With SevenNet-0 (machine-learned potential), we obtain for RbCs2NbO4 (space group I-42m) (remark: without LO-TO splitting) a top zone-centre optical mode of 773 cm^-1.
Calculations on KRb3Cl4F4 (space group Amm2) ([001], [100] shear strain component = +5.4%) with MACE-MPA-0 (machine-learned potential) yield a lowest q = 0 optical phonon frequency ν_opt (minus sign if imaginary) of 52.09 cm^-1.
Calculations on ordered Ba0.75Sr0.25 (space group P4/mmm) with DFT-LDA yield an E_f of 0.00 eV/atom.
Experimentally, SiAs2 (Pa-3) has a volume of 18.21 Å³/atom (diffraction). Calculations on pyrite-type SiAs2 with DFT-LDA yield an atomic volume of 17.9 Å³/atom.
With DFT (PBEsol), we obtain for KLi2Bi (space group R-3m) (remark: doubtful: the gap is so narrow that the bands may be inverted) a CBM effective mass of 0.07 m₀.
With HSE06 hybrid DFT, we obtain for Nb5Ru (space group P4/mmm) (ε_[100] = -0.8%, uniaxial) an atomic volume of 17.0 Å³/atom.
With MACE-MPA-0 (machine-learned potential), we obtain for TaNbMoNi (space group F-43m) a longitudinal sound velocity v_l (polycrystalline) of 5.084 km s⁻¹, a polycrystalline shear wave velocity of 2.248 km s⁻¹ and an elastic-constant Debye temperature T_D of 302.0 K.
Calculations on Ba4SeS5 (space group Cm) with HSE06 hybrid DFT yield a calculated VBM–CBM gap of 2.67 eV.
With r2SCAN meta-GGA, we obtain for Hf4Ta3WSi4 (space group I-42m) an E_f of -0.68 eV/atom.
With PET-OMAD-S (machine-learned potential), we obtain for VSbO5 (space group C2/c) a lowest q = 0 optical phonon frequency ν_opt (minus sign if imaginary) of 16.74 cm^-1.
With PET-MAD-S 1.6 (machine-learned potential), we obtain for CaGaN (space group P4/mmm) an E_f of -0.60 eV/atom.
With HSE06 hybrid DFT, we obtain for ordered Sn0.5Ge0.25Si0.25 (space group Pmm2) a lowest q = 0 optical phonon frequency ν_opt (minus sign if imaginary) of 59.84 cm^-1.